{"compound": "Ta-W compound Ta7W", "space_group": "Cmmm", "method": "EAM (force field)", "shear modulus (Hill average) [GPa]": 74.63, "Young's modulus (Hill average) [GPa]": 199.5, "Poisson's ratio (Hill average)": 0.337, "longitudinal speed of sound in a polycrystal [km/s]": 4.219, "transverse speed of sound in a polycrystal [km/s]": 2.093, "elastic Debye temperature [K]": 268.5}
{"compound": "Ta-W-Ti compound Ta2W3Ti2", "space_group": "R-3m", "method": "DFT-LDA", "computed band gap [eV]": 0.0}
{"compound": "UPb", "space_group": "Pm-3m", "method": "PBEsol+SOC", "density of states within about 0.2 eV of the Fermi level [states/eV per atom]": 2.836, "largest spin moment on one atom [μB]": 2.476, "largest orbital moment on one atom, in size [μB]": 2.530}
{"compound": "uranium platinum boride UPt4B", "space_group": "P6/mmm", "system": "+1% biaxial strain in the (11-20) plane", "method": "DFT-LDA", "magnetic moment [μB per atom]": 0.3}
{"compound": "GaInPAs", "space_group": "Pmm2", "system": "at 0.5 GPa", "method": "DFT-LDA", "remark": "doubtful: the gap is so narrow that the bands may be crossed or inverted", "computed band gap [eV]": 0.1}
{"compound": "Sc4Sb2AsP", "space_group": "P-3m1", "method": "DFT (PBEsol)", "remark": "without LO-TO splitting", "highest zone-center phonon [cm⁻¹]": 296}
{"compound": "In4Ga2P5As", "space_group": "P3m1", "system": "+4.5% uniaxial strain along [1-100]", "method": "TM", "remark": "doubtful: the gap is so narrow that the bands may be crossed or inverted", "computed smallest direct gap [eV]": 0.117}
{"compound": "platinum nickel vanadium silicide Pt3Ni3VSi2", "space_group": "I-4m2", "system": "at 6 GPa", "method": "r2SCAN meta-GGA", "lattice constant a [Å]": 3.722, "lattice constant c [Å]": 18.10, "density [g/cm³]": 11.50, "mean distance to the nearest neighbour [Å]": 2.367, "mean distance from the V site to its 8 nearest neighbours [Å]": 2.464}
{"compound": "SnS2 (tin disulfide)", "system": "two-dimensional crystal, +1.2% biaxial strain in its plane", "method": "DFT-LDA", "computed smallest direct gap [eV]": 1.752}
{"compound": "ilmenite-type CuVO3", "space_group": "R-3", "method": "r2SCAN meta-GGA", "computed smallest direct gap [eV]": 0.751}
{"compound": "YVO4", "space_group": "I41/amd", "system": "+2% biaxial strain in the (100) plane, other dimensions held", "method": "SCAN+rVV10", "hole mass (harmonic mean over directions) [m_e]": 4.358}
{"compound": "Ag3PS4", "space_group": "Pmn21", "system": "+2.25% shear strain between [001] and [010]", "measured": "unstrained Ag3PS4 (Pmn21): band gap 2.43 eV (powder, diffuse reflectance)", "method": "DFT (PBEsol)", "computed band gap [eV]": 1.0}
{"compound": "Co-Pt-Au-Cu compound Co2Pt4AuCu", "space_group": "P4mm", "system": "+3% biaxial strain in the (110) plane", "method": "OFR2", "magnetic moment [μB per atom]": 0.6}
{"compound": "SnSSe", "space_group": "P63mc", "system": "+3% biaxial strain in the (0001) plane, other dimensions held", "method": "PET-OMat-S+D3(BJ) (machine-learned potential)", "lowest optical phonon at the zone centre (negative if imaginary) [cm⁻¹]": 21.22}
{"compound": "In3BP4", "space_group": "Amm2", "method": "MACE-MPA-0 (machine-learned potential)", "bulk modulus [GPa]": 69}
{"compound": "GaB3N4", "space_group": "Imm2", "system": "at 6 GPa", "method": "HSE06@PBE", "computed smallest direct gap [eV]": 3.446}
{"compound": "scandium gallium nitride Sc5Ga3N8", "space_group": "Cmmm", "method": "r2SCAN meta-GGA", "volume [Å³ per atom]": 11}
{"compound": "Mg3BeN2O", "space_group": "P4/mmm", "method": "AFQMC", "cohesive energy [eV/atom]": 4.434}
{"compound": "Al6Se5S", "space_group": "P3m1", "method": "MACE-MPA-0+D3(BJ) (machine-learned potential)", "volume [Å³ per atom]": 24}
{"compound": "LiMnC2O6", "space_group": "R-3", "method": "r2SCAN meta-GGA", "density [g/cm³]": 3.285, "mean distance to the nearest neighbour [Å]": 1.446, "lattice constant a [Å]": 4.616, "lattice constant c [Å]": 14.95, "mean distance from the Mn site to its 6 nearest neighbours [Å]": 2.025}
{"compound": "SnZn4SSe4", "space_group": "R3m", "method": "r2SCAN+rVV10", "density of states within about 0.2 eV of the Fermi level [states/eV per atom]": 0.118}
{"compound": "yttrium tantalum sulfide YTaS4", "space_group": "P2/m", "method": "HSE06+D3(BJ)", "computed smallest direct gap [eV]": 0.698, "hole mass (harmonic mean over directions) [m_e]": 0.463, "shear modulus (Hill average) [GPa]": 32.15, "Young's modulus (Hill average) [GPa]": 77.73, "Poisson's ratio (Hill average)": 0.209}
{"compound": "CaI2 (calcium iodide)", "space_group": "Pnma", "method": "HSE06 hybrid DFT", "volume [Å³ per atom]": 43}
{"compound": "wolframite-type MgWO4", "space_group": "P2/c", "system": "+1.5% uniaxial strain along [100], other dimensions held", "method": "DFT (PBEsol)", "remark": "doubtful", "hole mass (harmonic mean over directions) [m_e]": 2.421}